Computed values

crystal & space group & case & functional & remark & result & measured \\
\hline
α-dirubidium telluride & - & - & WC & doubtful: it includes the strain energy of another functional's geometry & ΔEf -1.0 eV/atom & - \\
PtPdSe4 & P21/c, #14 & - & rVV10 & doubtful: the gap is so narrow that the bands may be crossed or inverted & computed E_gap 0.1 eV & - \\
Li2NbAsO6 & R-3, #148 & - & PBEsol & - & Debye characteristic temperature from elastic data 777.7 K & - \\
Pb2SnBr6 & R-3m, #166 & P = 3 GPa & RS-DDH & - & computed smallest direct gap 3.045 eV & - \\
SrNi2B2N & I4/mmm, #139 & - & HSE06 & without LO-TO splitting & ω_max(Γ) 1219 cm^-1 & - \\
BeZn2Te3 & Cmc21, #36 & - & r2SCAN+D3(BJ)-ATM & - & volume per atom 26 Å³/atom & - \\
hexagonal Sb2Te & - & - & HSE06+D3(BJ) & - & volume per atom 30 Å³/atom & - \\
La2YO3 & P-3m1, #164 & - & GAM & - & lowest zone-center optical phonon frequency (negative if imaginary) 93.52 cm^-1 & - \\
CuCdScS3 & Cm, #8 & lattice parameters set to CuCdGaS3 values & HSE06 & - & computed smallest direct gap 2.562 eV & - \\
PtAl7 & P2/m, #10 & - & EAM (force field) & - & lowest zone-center optical phonon frequency (negative if imaginary) 73.13 cm^-1 & - \\
CaSc2Ir3 & P4/mmm, #123 & - & PBEsol & - & B0 139 GPa & - \\
NbRu2Al & Fm-3m & +0.8% uniaxial strain along [001] & PBEsol & - & volume per atom 14 Å³/atom & unstrained NbRu2Al (Fm-3m): volume = 14.43 Å³/atom (diffraction) \\